crystal, space group, system, functional, remark, result, expt.
ordered Al0.625Ga0.375, C2/m, -, DFT (PBEsol), doubtful, lattice constant a 10.06 Å, -
CuScS2, P3m1, -0.8% uniaxial strain along [0001], PBEsol0, -, theoretical band gap 2.5 eV, unstrained CuScS2 (P3m1): band gap 1.8 eV (optical absorption)
Si5Ge4Sn, R3m, at 4 GPa, MACE-MPA-0 (machine-learned potential), -, volume 22 Å³ per atom, -
GaInY2S6, P-6m2, at 3 GPa, HSE06@PBE, -, theoretical band gap 1.4 eV, -